First-principles data

Crystal & Theory & C$_{44}$ [GPa] & Poisson's ratio (Voigt–Reuss–Hill average) & Polycrystalline longitudinal sound velocity [km/s] & Polycrystalline transverse sound velocity [km/s] & θ$_D$ from the mean sound velocity [K] & measured \\
\hline
rock-salt titanium(IV) carbide & DFT-PBEsol & 174.7 & 0.211 & 10.19 & 6.166 & 944.8 & C44 175 GPa (NaCl structure), Poisson's ratio 0.19 (ceramic, 298 K, hot-pressed, pulse echo overlap), longitudinal speed of sound 10.09 km/s (ceramic, 96% dense, pulse-echo ultrasonic), transverse speed of sound 6.1 km/s (ceramic, 96% dense, pulse-echo ultrasonic), Debye temperature 935 K (single crystal, 295 K, from elastic constants, ultrasonic coherent pulse/cw velocities along [110]) \\